With DFT (r2SCAN), we obtain for BaRhGeH (P4/nmm, No. 129) a V/N of 20.8 Å3/atom.
With DFT (r2SCAN), we obtain for LaPd3Se4 (Pm-3n) a V/N of 22.2 Å3/atom.
Calculations on LiFeP (P4/nmm, No. 129) with DFT-PBEsol yield a V/N of 12.9 Å3/atom.
Calculations on Tl2GaGe2Si2BO12 (I4_1, No. 80) with DFT (r2SCAN) yield a V/N of 14.4 Å3/atom.
Measurements on Ba2PdO3 (Immm) find a volume of 17.39 Å³/atom (diffraction). With r2SCAN+rVV10, we obtain for Ba2PdO3 (Immm) a V/N of 17.2 Å3/atom.
Calculations on Mg2SnAs2 (P-3m1, No. 164) with r2SCAN+rVV10 yield a V/N of 23.5 Å3/atom.
Calculations on V2W2O11 (Cmm2, No. 35) with r2SCAN+U yield a V/N of 13.1 Å3/atom.
With DFT (r2SCAN), we obtain for HfNiSi (F-43m, No. 216) a V/N of 15.9 Å3/atom.